Simulation summary

Formula  Space group  Case  Theory  Remark  Result  measured
monoclinic manganese aluminum antimonide Mn₂AlSb  P2₁  -  GGA-PBE  -  formation energy 0.0 eV per atom  -
monoclinic Zn₂As₂O₇  C2/m  (010) in-plane biaxial strain of +2%, no out-of-plane cell relaxation  r²SCAN  -  hole mass (harmonic mean over directions) 1.574 m_e; energy relative to the unstrained cell 7.784 meV/atom; mean in-plane stress, positive in tension 5.285 GPa  -
rhombohedral ordered Sn₃P₀.₅As₁.₅  R-3m  -  GGA-PBEsol  doubtful  density of states within about 0.2 eV of the Fermi level 0.277 states/eV per atom  -
orthorhombic RbYOTe  Pmm2  -  r²SCAN  -  formation energy -2.0 eV per atom  -
orthorhombic GeC₂O₆  C222  -  mBJ  -  mean electron effective mass 0.69 electron masses  -
monoclinic Mo-Pt-Ag-Al compound Mo₁₂Pt₂AgAl  P2/m  (010) in-plane biaxial strain of -3%  EAM (force field)  -  volume 16 Å³ per atom  -
monoclinic aluminum indium gallium nitride AlIn₂Ga₃N₆  Cm  uniaxial strain ε = +1.5% along [100]  PET-OMAD-S (machine-learned potential)  -  energy relative to the unstrained cell 1.864 meV/atom; uniaxial stress, positive in tension 3.197 GPa  -
trigonal InBNSb  P3m1  constrained to the InBNAs lattice  r²SCAN  -  density of states within about 0.2 eV of the Fermi level 0.086 states/eV per atom; elastic constant C11 282.7 GPa; elastic constant C12 153.2 GPa; elastic constant C13 110.5 GPa; elastic constant C33 431.1 GPa; elastic constant C44 -11.53 GPa  -
monoclinic In₈P₃As₂Sb₃  Pm  (100) in-plane biaxial strain of +3%  GGA-PBEsol  doubtful: the gap is so narrow that the bands may be crossed or inverted  theoretical smallest direct gap 0.070 eV  -
cubic rubidium fluoride RbF  Pm-3m  -  SevenNet-0 (machine-learned potential)  -  formation energy -2.6 eV per atom  RbF (Fm-3m): formation enthalpy -558 kJ/mol (298 K, thermochemical tables)
monoclinic ordered Ge₀.₅Si₀.₅O₂  C2/m  at 3 gigapascals  vdW-DF-cx  -  mean electron effective mass 0.38 electron masses  -
monoclinic CdSiO₃  C2/m  (100) in-plane biaxial strain of -4.5%  GGA-PBE  doubtful  hole mass (harmonic mean over directions) 1.967 m_e; energy relative to the unstrained cell 31.17 meV/atom  -
cubic perovskite MgSnO₃  -  -  GGA-PBE  -  theoretical band gap 0.8 eV  MgSnO3 (phase not stated): optical gap 3.38 eV (film, direct allowed, spray-deposited from 1:1 Mg:Sn solution, annealed at 500 C, Tauc plot)
FeCoNi  P3m1  +1.2% shear strain between [0001] and [1-100]  r²SCAN  -  net magnetic moment 1.8 μB per atom  unstrained Fe0.333Co0.333Ni0.333 (alloy, Fm-3m): saturation moment per atom 1.702 μB (5 K, SQUID magnetometry)
L10 NiCu  -  (001) in-plane biaxial strain of -2.4%, no out-of-plane cell relaxation  GGA-PBEsol  -  mean distance to the nearest neighbour 2.408 Å; shortest distance from Ni to its first shell of neighbours 2.408 Å; longest distance from Ni to its first shell of neighbours 2.459 Å  -
As₂S₃  -  2D form  RPBE+D3  -  theoretical smallest direct gap 1.263 eV  -
hexagonal Ca₂Sc₂CAs₂  P-6m2  -  GGA-PBEsol  without LO-TO splitting  highest zone-center phonon frequency 385 cm⁻¹  -
W3MnCo4P4  Pm  -0.8% biaxial strain in the (010) plane  GGA-PBEsol  -  lattice constant a 5.748 Å; lattice constant b 3.651 Å; lattice constant c 6.596 Å; density 11.59 g/cm³; mean distance to the nearest neighbour 2.233 Å; shortest distance from Mn to its first shell of neighbours 2.301 Å  -
KLaZr2O6  I-42m  at 1.5 GPa  GGA-PBE  -  volume 14 Å³ per atom  -
rhombohedral Pb₅SSe₂Te₂  R3m  (0001) in-plane biaxial strain of +2.4%, no out-of-plane cell relaxation  optB88-vdW  -  mean electron effective mass 0.15 electron masses  -
rhombohedral Ta-Co-Al compound Ta₃Co₈Al  R3m  -  TPSS  -  density of states within about 0.4 eV of the Fermi level 1.295 states/eV per atom; spin polarisation near the Fermi level -26.13 %; largest spin moment on one atom 0.544 μB  -
Ge3S2Te3Se  -  sheet, on the lattice of Sn3S2Te3Se  PW91  doubtful  density of states within about 0.2 eV of the Fermi level 0.256 states/eV per atom  -
CuInS2  P63/mmc  -  r²SCAN+D4  -  bulk modulus 69 GPa  CuInS2 (chalcopyrite, I-42d): bulk modulus 71.1 GPa
trigonal BeZnSeTe  P3m1  (0001) in-plane biaxial strain of -1.5%  optB88-vdW  -  theoretical smallest direct gap 1.518 eV  -